| Formula | Symmetry | Case | Functional | Remark | Result | lab value |
|---|---|---|---|---|---|---|
| SnS | No. 62 | (110) face, 5.6 Å film | WC | - | specific surface energy 0.55 J m⁻² | - |
| In2GaSb3 | No. 156 | Zn at the In position (site 1 of 2), 1 in 8 | DFT-PBEsol | - | energy of substitution 0.22 eV | - |
| Ta2Nb2CN3 | C2/m | (010) surface, 7.5 Å film | DFT-PBE | - | WF 4.13 eV | - |
| YAlO3 | No. 167 | (11-20) face, 10.5 Å film | DFT-PBEsol | - | ionization energy 6.59 eV | - |
| TiMoS2Se2 | No. 156 | - | PBE+D3(BJ) | - | cell length a 3.286 Å; length of lattice vector c 12.18 Å | - |
| RuNiAl2 | P4/mmm | (110) surface, 8.4 Å film | DFT-PBE | - | WF 4.80 eV | - |
| CdO | No. 225 | - | DFT-PBE | doubtful | N(E) within ~0.4 eV of E_F 0.050 states/eV per atom | - |
| TiO2(B) | C2/m | - | SevenNet-0 (machine-learned potential) | - | formation energy -3.10 eV atom⁻¹ | TiO2 (rutile, P42/mnm): formation enthalpy -945 kJ/mol, or -3.26 eV/atom (298 K) |
| InB2P2As | No. 119 | Te at the P position, 1 in 10 | PET-OMat-S (machine-learned potential) | - | energy of substitution 1.59 eV | - |
| K2PdCl4 | No. 123 | Bi at the Pd position, 1 in 4 | DFT-PBEsol | - | energy of substitution -0.27 eV | - |
| In3PAsSb | No. 44 | (100) face, 6.6 Å film | vdW-DF-cx | doubtful: it includes the strain energy of another functional's geometry | specific surface energy 0.64 J m⁻² | - |
| TaSn2S3Se3 | - | I at the S position (site 1 of 3) in a sheet, 1 in 9 | DFT-r2SCAN | doubtful | WF 5.41 eV | - |
| TiW2VO8 | Cm | - | DFT-r2SCAN | doubtful: it includes the strain energy of another functional's geometry | formation energy -2.46 eV atom⁻¹ | - |
| In4NPAs2 | No. 1 | neutral vacancy on the N sublattice, 32-atom cell, from the pure elements | DFT-r2SCAN | - | defect formation energy 0.60 eV | - |
| SnSi2 | No. 44 | (010) face, 6.2 Å film, hydrogen-capped | DFT-PBEsol | - | calculated bandgap 1.02 eV | - |
| VW2NbS8 | No. 25 | neutral vacancy on the S sublattice (site 3 of 4), 24-atom cell | DFT-PBE | - | N(E) within ~0.4 eV of E_F 0.358 states/eV per atom; spin polarisation of the electronic states near the Fermi level -14.18 %; maximum site-projected spin moment 0.985 Bohr magnetons | - |
| In2GeSiO7 | No. 8 | Mg at the In position, 16.7% Mg | DFT-PBEsol | - | total magnetic moment per cell 0.999 Bohr magnetons; maximum site-projected spin moment 0.248 Bohr magnetons | - |
| ordered Ge0.25Si0.75 | No. 156 | Al at the Si position (site 8 of 9), 1 in 36 | HSEsol | doubtful | total magnetic moment per cell 0.000 Bohr magnetons; maximum site-projected spin moment 0.000 Bohr magnetons | - |
| InAl2PAs2 | No. 8 | - | HSE06@PBE | - | calculated bandgap 1.93 eV | - |
| argutite (GeO2) | - | (001) face, 8.7 Å film | DFT-PBE | - | ionization energy 7.02 eV | - |
| chalcopyrite CuInSe2 | - | (110) face, 4.1 Å film | DFT (LDA) | - | ionization energy 5.56 eV | CuInSe2 (I-42d): ionisation energy 5.65 eV (single crystal, (011) face, photoelectron spectroscopy) |
| diamond cubic Si | Fd-3m | - | HSEsol | - | calculated bandgap 1.09 eV | band gap 1.1 eV (crystalline) |
| ZnSiO3 | C2/m | (100) surface, 17.6 Å film | DFT-r2SCAN | - | CBM depth below vacuum 4.56 eV | - |
| BiSb5Te6 | P3m1 | Se substituting for Te (site 1 of 6), 1 in 18 | PBE+D3(BJ) | - | cell length a 4.299 Å; length of lattice vector c 23.42 Å; average distance from the dopant site to its 3 nearest neighbors 2.840 Å; change in cell volume per atom -0.724 % | - |
| Ti2OS2 | No. 187 | (11-20) face, 5.0 Å film | DFT-PBE | - | N(E) within ~0.2 eV of E_F 0.368 states/eV per atom | - |
| 2H-MoTe2 | P63/mmc | sheet, 3 layers | DFT-PBE | - | m_h* (harmonic average over directions) 1.956 mₑ | - |
| Hf2ZrS6 | No. 148 | freestanding sheet, 1 layer | LAK | - | CBM depth below vacuum 5.10 eV | - |
| Hf4SiCN2 | C2/m | neutral Si-on-N antisite, 24-atom cell, from the pure elements | revPBE | doubtful: it includes the strain energy of another functional's geometry | defect formation energy 3.53 eV | - |
| ordered Nb3Al0.5Ga0.5 | No. 200 | Pb at the Ga position, 1 in 4 | DFT-r2SCAN | - | energy of substitution 1.12 eV | - |
| ordered Ge0.5Sn0.5O2 | No. 65 | (010) face, 13.3 Å film | vdW-DF | doubtful: it includes the strain energy of another functional's geometry | specific surface energy 0.94 J m⁻² | - |
| double perovskite Sr2CaTeO6 | - | - | DFT-PBE | - | calculated max. energy gap near E_F 3.420 eV; calculated ε(lowest unoccupied) − ε(highest occupied) 3.420 eV | band gap 3.75 eV (monoclinic double perovskite, ceramic, UV-vis diffuse reflectance) |
| w-InN | - | (11-20) face, 9.0 Å film | DFT-PBE | - | ionization energy 5.35 eV | - |